First-principles data

MgZr2Ir3 (P4/mmm)
functional: optB88-vdW
D(E) averaged from about 0.4 eV below to about 0.4 eV above E_F: 0.529 states/eV per atom

Ge2Si3C3 (Pm)
functional: LDA
D(E) averaged from about 0.4 eV below to about 0.4 eV above E_F: 0.172 states/eV per atom

LaBiFe2O6 (R32)
functional: SCAN
D(E) averaged from about 0.4 eV below to about 0.4 eV above E_F: 0.196 states/eV per atom
spin polarization near E_F: -35.16 %
largest atomic spin magnetic moment: 4.153 μ_B

Nb3Ir (Pm-3n), Li substituting for Ir, 1 in 8
functional: HISS
D(E) averaged from about 0.4 eV below to about 0.4 eV above E_F: 0.490 states/eV per atom

Y5Si3 (P63/mcm), Be substituting for Si, 1 in 18
functional: OFR2
D(E) averaged from about 0.4 eV below to about 0.4 eV above E_F: 0.655 states/eV per atom

Ca4Cu (P-42_1c), substitutional zinc impurity at the copper site (Zn_Cu), 25% Zn
functional: LDA
D(E) averaged from about 0.4 eV below to about 0.4 eV above E_F: 0.953 states/eV per atom

BaLa5Sb6 (C2/m)
functional: r2SCAN+SOC
D(E) averaged from about 0.4 eV below to about 0.4 eV above E_F: 0.433 states/eV per atom

TiAu4 (C2/m)
functional: r2SCAN+SOC
remark: doubtful: the average over energy may be far from the value at the Fermi level itself, and can even change the other way
D(E) averaged from about 0.4 eV below to about 0.4 eV above E_F: 0.670 states/eV per atom

TaW4S9Te (R3m), neutral S vacancy (site 6 of 9), 45-atom cell
functional: r2SCAN
D(E) averaged from about 0.4 eV below to about 0.4 eV above E_F: 0.101 states/eV per atom

Hf3AlCN (P-3m1), neutral interstitial hafnium (Hf_i), 48-atom cell
functional: optB88-vdW
D(E) averaged from about 0.4 eV below to about 0.4 eV above E_F: 0.352 states/eV per atom

Ta2Nb3VN6 (P-6m2)
functional: HISS
D(E) averaged from about 0.4 eV below to about 0.4 eV above E_F: 0.156 states/eV per atom

L12 FePd3 (Pm-3m)
functional: BEEF-vdW
D(E) averaged from about 0.4 eV below to about 0.4 eV above E_F: 1.009 states/eV per atom
spin polarization near E_F: -57.20 %
largest atomic spin magnetic moment: 3.211 μ_B
experimental value: ordered moment 3 μB (for Fe, neutron diffraction)

CrPd2Au (P4/mmm)
functional: mBEEF
D(E) averaged from about 0.4 eV below to about 0.4 eV above E_F: 0.850 states/eV per atom
spin polarization near E_F: 53.60 %
largest atomic spin magnetic moment: 3.657 μ_B

GaB5P6 (P3m1), substitutional oxygen impurity at the phosphorus site (O_P) (site 2 of 6), 5.56% O
functional: HSE06
D(E) averaged from about 0.4 eV below to about 0.4 eV above E_F: 0.042 states/eV per atom

ordered Sn0.6Ge0.1Si0.3 (R3m)
functional: PBEsol
remark: doubtful: it relaxed to a cell whose proportions differ from the given one's by over 8%
D(E) averaged from about 0.4 eV below to about 0.4 eV above E_F: 0.164 states/eV per atom

Mn2IrSi (F-43m), substitutional arsenic impurity at the silicon site (As_Si), 1 in 8
functional: PBEsol
D(E) averaged from about 0.4 eV below to about 0.4 eV above E_F: 0.664 states/eV per atom
spin polarization near E_F: 81.10 %
M_tot per cell: 24.99 μ_B
largest atomic spin magnetic moment: 2.981 μ_B

purple plague (AuAl2), substitutional lithium impurity at the aluminum site (Li_Al), 1 in 32
functional: vdW-DF3-opt1
remark: doubtful
D(E) averaged from about 0.4 eV below to about 0.4 eV above E_F: 0.350 states/eV per atom

NbMoS2Se2 (Pm), substitutional phosphorus impurity at the selenium site (P_Se) (site 4 of 4), 1 in 8
functional: rVV10
D(E) averaged from about 0.4 eV below to about 0.4 eV above E_F: 0.406 states/eV per atom

GdMnSi (P4/nmm), substitutional antimony impurity at the silicon site (Sb_Si), 1 in 8
functional: HSE06
D(E) averaged from about 0.4 eV below to about 0.4 eV above E_F: 0.451 states/eV per atom
spin polarization near E_F: -19.17 %
M_tot per cell: 90.57 μ_B
largest atomic spin magnetic moment: 7.321 μ_B

SrLaPt2P2 (P6_3/mmc)
functional: r2SCAN+D3(BJ)-ATM
D(E) averaged from about 0.4 eV below to about 0.4 eV above E_F: 0.296 states/eV per atom

WMo2VTe8 (P1)
functional: v2-sregTM
D(E) averaged from about 0.4 eV below to about 0.4 eV above E_F: 0.392 states/eV per atom
spin polarization near E_F: -10.61 %
largest atomic spin magnetic moment: 0.812 μ_B

Ba2Au3Sn4Bi (P-4m2)
functional: HSE06
D(E) averaged from about 0.4 eV below to about 0.4 eV above E_F: 0.314 states/eV per atom

SrNiAl2 (R3m), substitutional silver impurity at the nickel site (Ag_Ni), 25% Ag
functional: PBEsol
D(E) averaged from about 0.4 eV below to about 0.4 eV above E_F: 0.560 states/eV per atom

ordered Ta0.6Nb0.4W (P2/m), neutral vacancy on the niobium sublattice (V_Nb), 40-atom cell
functional: HSE06
D(E) averaged from about 0.4 eV below to about 0.4 eV above E_F: 0.663 states/eV per atom

RhPd3 (Pm-3m), neutral palladium antisite on the rhodium site (Pd_Rh), 32-atom cell
functional: PBEsol
D(E) averaged from about 0.4 eV below to about 0.4 eV above E_F: 1.651 states/eV per atom

Sc3CoCu2 (Cmmm), substitutional tungsten impurity at the scandium site (W_Sc) (8-fold site), 16.7% W
functional: PBEsol
D(E) averaged from about 0.4 eV below to about 0.4 eV above E_F: 0.819 states/eV per atom
M_tot per cell: 0.000 μ_B
largest atomic spin magnetic moment: 0.000 μ_B

Ta2NbW3C6 (Cm), neutral vacancy on the tungsten sublattice (V_W) (site 3 of 3), 24-atom cell
functional: r2SCAN
D(E) averaged from about 0.4 eV below to about 0.4 eV above E_F: 0.433 states/eV per atom

1T-TaS2 (P-3m1)
functional: r2SCAN
D(E) averaged from about 0.4 eV below to about 0.4 eV above E_F: 0.452 states/eV per atom

Ga2Al4N3As3 (P3m1)
functional: r2SCAN+SOC
D(E) averaged from about 0.4 eV below to about 0.4 eV above E_F: 0.063 states/eV per atom

Sr2IrGe (Amm2), neutral interstitial iridium (Ir_i), 32-atom cell
functional: r2SCAN
D(E) averaged from about 0.4 eV below to about 0.4 eV above E_F: 0.551 states/eV per atom

B19 MoIr
functional: r2SCAN
D(E) averaged from about 0.4 eV below to about 0.4 eV above E_F: 0.681 states/eV per atom

Hf2ZrTaFe8 (P3m1)
functional: rVV10
D(E) averaged from about 0.4 eV below to about 0.4 eV above E_F: 1.063 states/eV per atom
spin polarization near E_F: -10.26 %
largest atomic spin magnetic moment: 1.778 μ_B